Computed values

At the DFT-r2SCAN level, C<sub>6</sub>Te<sub>2</sub>F<sub>12</sub> [P2<sub>1</sub>/c, no. 14] shows an average volume per atom of 15 Å³ per atom.
At the DFT-r2SCAN level, Sc5As2Se2 [Cmce] shows an average volume per atom of 20 Å³ per atom.
According to DFT-r2SCAN, Hf<sub>2</sub>Zr<sub>2</sub>Co<sub>2</sub>In<sub>5</sub> [P2/m, no. 10] has an average volume per atom of 20 Å³ per atom.
At the r²SCAN+rVV10 level, CuIn<sub>5</sub>S<sub>8</sub> [F-43m, no. 216] shows an average volume per atom of 22 Å³ per atom.
According to r²SCAN+rVV10, MgTiNi<sub>2</sub>Sb<sub>2</sub> [I-42d, no. 122] has an average volume per atom of 17 Å³ per atom.
At the r²SCAN+rVV10 level, PdAg<sub>7</sub> [Fm-3m, no. 225] shows an average volume per atom of 17 Å³ per atom.
According to DFT-r2SCAN, ZrSi2-type LuGe<sub>2</sub> has an average volume per atom of 20 Å³ per atom.
According to r²SCANh, LiCu7Ga8O16 [C2/m] has an average volume per atom of 11 Å³ per atom.
Experiment gives La2S3 (Pnma) a volume of 25.78 Å³/atom (diffraction). At the HSE06+D3 level, La2S3 [Pnma] shows an average volume per atom of 24 Å³ per atom.
According to DFT-r2SCAN, U<sub>2</sub>NiC<sub>2</sub> [I4/mmm, no. 139] has an average volume per atom of 15 Å³ per atom.
At the HSE06+D3 level, ordered CdTe<sub>0.25</sub>S<sub>0.75</sub> [Pmm2, no. 25] shows an average volume per atom of 26 Å³ per atom.
According to DFT-r2SCAN, ordered Hf<sub>0.25</sub>Ti<sub>0.75</sub>N [Cmmm, no. 65] has an average volume per atom of 10 Å³ per atom.
At the r²SCAN+rVV10 level, Pt<sub>2</sub>HgBi [P-6m2, no. 187] shows an average volume per atom of 21 Å³ per atom.
At the DFT-r2SCAN level, Pd<sub>4</sub>Ge [P-1, no. 2] shows an average volume per atom of 15 Å³ per atom.
According to DFT-PBEsol, OsZn<sub>15</sub>Sn<sub>16</sub>Sb<sub>32</sub> [P-4, no. 81] has an average volume per atom of 31 Å³ per atom.
At the DFT-r2SCAN level, ScAuAl [P-62c, no. 190] shows an average volume per atom of 18 Å³ per atom.
At the DFT-r2SCAN level, ScZr2In [P4/mmm] shows an average volume per atom of 22 Å³ per atom.
At the r²SCAN+D4 level, Al<sub>2</sub>Te<sub>4</sub>O<sub>11</sub> [P1, no. 1] shows an average volume per atom of 16 Å³ per atom.
According to DFT-r2SCAN, NiSb<sub>2</sub>O<sub>6</sub> [P4<sub>2</sub>/mnm, no. 136] has an average volume per atom of 11 Å³ per atom.
At the r²SCAN+rVV10 level, Ca<sub>2</sub>Zn<sub>3</sub>Ge [P-6m2, no. 187] shows an average volume per atom of 21 Å³ per atom.
At the DFT-HSE06 level, KNaSrNb<sub>6</sub>Cl<sub>18</sub> [R3, no. 146] shows an average volume per atom of 25 Å³ per atom.
At the DFT-HSE06 level, Ca2(CN2)F2 [P-3m1] shows an average volume per atom of 14 Å³ per atom.
According to DFT-r2SCAN, neodymium nickel germanide (NdNi6Ge4) [P-6m2] has an average volume per atom of 14 Å³ per atom.
At the DFT-r2SCAN level, La<sub>3</sub>PdSb<sub>2</sub> [Pnma, no. 62] shows an average volume per atom of 30 Å³ per atom.